{"compound": "MgAl₂O₄ spinel", "space_group": "#227", "system": "-3% [111] uniaxial strain", "method": "HSE", "computed smallest direct gap [eV]": 7.181}
{"compound": "Ga₂GeS", "space_group": "#122", "method": "r2SCAN+D3(BJ)", "hole mass (harmonic mean over directions) [m_e]": 0.287}
{"compound": "AgBSnO₄", "space_group": "#82", "method": "GW (G0W0 from PBEsol)", "computed band gap [eV]": 2.43}
{"compound": "Ir₂CuZn", "space_group": "#99", "system": "+1.5% [100] uniaxial strain", "method": "vdW-DF2", "volume [Å³ per atom]": 15.2}
{"compound": "WTlOBr₄", "space_group": "#12", "method": "HSE", "density of states within about 0.4 eV of the Fermi level [states/eV per atom]": 0.396}
{"compound": "chalcopyrite AgInS2", "space_group": "I-42d", "system": "-1% uniaxial strain along [100]", "measured": "unstrained AgInS2 (I-42d): volume 24.16 Å³/atom (diffraction)", "method": "HSE", "volume [Å³ per atom]": 24.8}
{"compound": "GaAlPSb", "space_group": "Pmc21", "method": "GGA-PBEsol", "volume [Å³ per atom]": 24.2}
{"compound": "Ta₂PdAuAl₂", "space_group": "#12", "method": "HSE", "density of states within about 0.2 eV of the Fermi level [states/eV per atom]": 0.420}
{"compound": "Rh₃Ni", "space_group": "#187", "method": "RPA@r2SCAN", "remark": "not the ground state; doubtful", "formation energy [eV per atom]": 0.06}
{"compound": "CaBiS₂Br", "space_group": "#12", "method": "MACE-MPA-0 (machine-learned potential)", "bulk modulus [GPa]": 29}
{"compound": "MoCu", "space_group": "P4/mmm", "method": "SCAN", "density of states within about 0.2 eV of the Fermi level [states/eV per atom]": 0.688, "mean Fermi velocity [10⁵ m/s]": 5.850}
{"compound": "Lu2Si2O7", "space_group": "C2/m", "system": "at 8 GPa", "measured": "Lu2Si2O7 (C2/m) at ambient pressure: volume 12.51 Å³/atom (293 K, diffraction)", "method": "r2SCAN+rVV10", "volume [Å³ per atom]": 11.8}
{"compound": "Pd₅AgTe", "space_group": "#123", "method": "GGA-PBEsol", "elastic constant C44 [GPa]": 68.80, "Poisson's ratio (Hill average)": 0.368, "longitudinal speed of sound in a polycrystal [km/s]": 4.464, "transverse speed of sound in a polycrystal [km/s]": 2.040, "elastic Debye temperature [K]": 267.9}
{"compound": "AlB₂N₂P", "space_group": "#119", "method": "LDA", "electron effective mass [electron masses]": 0.34}
{"compound": "ZnSnF6", "space_group": "Fm-3m", "method": "LDA", "electron effective mass [electron masses]": 0.45}
{"compound": "Ba₂Ca₂SbTe₂Cl", "space_group": "#139", "method": "PET-MAD-S 1.6 (machine-learned potential)", "volume [Å³ per atom]": 37.8}